Computed values

BAlN2 [R3m] / GGA-PBEsol / atomic volume 8.2 Å3/atom
GeBiSbTe4 [R3m], +1.6% strain applied along the [1-100] axis / rev-vdW-DF2 / atomic volume 31.1 Å3/atom
rhombohedral Bi [R-3m] / PBE+D3(BJ) / atomic volume 34.5 Å3/atom [experimental value: volume = 34.99 Å³/atom (4 K, diffraction)]
LaB6 [Pm-3m], 2.5 GPa / GGA-PBEsol / atomic volume 9.9 Å3/atom [experimental value: LaB6 (Pm-3m) at ambient pressure: volume = 10.26 Å³/atom (diffraction)]
BeTi [Pm-3m] / GGA-PBEsol / atomic volume 12.3 Å3/atom
Co2NiGe2Si [P3m1] / GGA-PBEsol / atomic volume 11.6 Å3/atom
SnSiGe2 [R3m] / GFN1-xTB (tight binding) / atomic volume 25.5 Å3/atom
CuInW2O8 [P2] / GGA-PBEsol / atomic volume 11.5 Å3/atom [experimental value: CuInW2O8 (C2/c): volume = 11.68 Å³/atom (diffraction)]
Sr2CoVO6 [P4/mmm] / GGA-PBEsol / atomic volume 10.9 Å3/atom
Cr3MnTe4 [P2/m] / PET-OMat-S (machine-learned potential) / atomic volume 23.2 Å3/atom
Al3As2PO12 [C2], +0.8% strain applied along the [001] axis / GGA-PBE / atomic volume 14.4 Å3/atom
WMoS2Se2 [P3m1], +3% (0001) biaxial strain / GFN1-xTB (tight binding) / atomic volume 19.2 Å3/atom